Crystal & Space group & System & Method & Remark & Result & lab value \\
\hline
TaGeSi & P6122, no. 178 & - & r²SCAN & - & atomic volume 15.2 A^3/atom & - \\
ilmenite-type ZnGeO3 & - & - & HSE & - & calculated bandgap 4.49 eV & - \\
InMo5B5 & Cmmm, no. 65 & - & r²SCAN & - & elastic shear modulus 146 GPa; Young's modulus 365 GPa & - \\
Ga2CoMg & Pnma, no. 62 & (011) surface & r²SCAN & - & ΔE_ads of undissociated H2 at the r²SCAN level -0.07 eV & - \\
Gd4BaSi3O13 & P63, no. 173 & site: Gd2 & a calculation of Ce³⁺'s light (PBEsol ΔSCF and a learned potential's force constants) & - & Ce³⁺ emission bandwidth at 300 K (each of the two bands) 269 meV & - \\
AlCu & P213, no. 198 & - & r²SCAN & - & atomic volume 13.3 A^3/atom & AlCu (C2/m): volume = 14.03 Å³/atom (diffraction) \\
ZnCdSiO4 & Pnma, no. 62 & - & HSE & - & calculated bandgap 4.03 eV & - \\
Hf3Zr5N8 & R-3m & - & r²SCAN & - & K_0 268 GPa & - \\
AlCuTe2 & P21/c, no. 14 & carriers: holes & HSE & - & smallest principal hole effective mass (HSE06) 0.47 m₀; maximum effective mass of holes over all directions with the HSE06 hybrid functional 1.02 m₀; assured hole density-of-states effective mass (HSE06) 0.59 m₀; valence-band N_v*K* at the HSE06 level 0.8; assured hole complexity factor calculated with the HSE06 hybrid functional 0.8; HSE06 minimum direct VB1–VB2 splitting near the VBM 0.07 eV & - \\
RuTa3 & Immm, no. 71 & - & r²SCAN & - & ΔE_f -0.28 eV/atom & - \\
CdPt2Fe & P4/mmm, no. 123 & - & r²SCAN & - & K_0 180 GPa & - \\
GeAs & C2/m, no. 12 & - & r2SCANh & - & total magnetic moment per atom 0.00 μB/atom & - \\
HgCaF4 & P4/mmm, no. 123 & (101) surface & r2SCAN+rVV10 & - & surface formation energy 0.55 J m⁻² & - \\
TaCuO3 & P-1, no. 2 & - & r²SCAN & - & total magnetic moment per atom 0.00 μB/atom & - \\
HfGa7In9MnCu18O36 & P3m1, no. 156 & - & r2SCAN, without spin-orbit coupling, averaged at 300 K, over all directions & - & avg. m_h* 18.16 m₀ & - \\
SnP2S6 & R3, no. 146 & (0001) surface & DD-RSH-CAM, as a correction to r2SCAN+rVV10 & - & DD-RSH-CAM ionization potential 7.05 eV; E_vac − E_CBM (DD-RSH-CAM) 4.37 eV & - \\
Mg3Ba5K2H18 & R-3m, no. 166 & - & a fit to the RPA's screening (on r2SCAN's bands) & - & screening parameter μ 1.19 Å⁻¹ & - \\
MoB2 & C2/m, no. 12 & - & r²SCAN & - & calculated bandgap 0.00 eV & MoB2 (hexagonal, P6/mmm): band gap = 0 eV (metallic, no gap) \\
NbSrO3 & C2221, no. 20 & - & r²SCAN & - & atomic volume 13.7 A^3/atom & NbSrO3 (Pnma): volume = 13.07 Å³/atom (diffraction) \\
PbGa8Ti7O28 & P1 & - & DD-r2SCANH with spin-orbit coupling & - & calculated bandgap 5.26 eV & - \\
AuAgPt4 & C2/m, no. 12 & (001) surface & r²SCAN & - & surface formation energy 1.05 J m⁻² & - \\
ZrLa2O5 & Pnma, no. 62 & - & r²SCAN & - & ΔE_f -3.74 eV/atom & - \\
SnLa2O & P4/nmm, no. 129 & - & r²SCAN & - & density ρ 6.42 g/cm^3; energy relative to competing phases -6 meV atom⁻¹; cohesive energy 5.57 eV/atom; Fermi-level density of states 0.28 per eV per atom & - \\
TcTa4Y11O28 & P1, no. 1 & - & r²SCAN & the magnetic order is undecided & largest atomic magnetic moment 2.27 Bohr magnetons; μ_0M_s 0.08 T; lowest energy among non-FM spin configurations, referenced to FM -1 meV per magnetic atom & - \\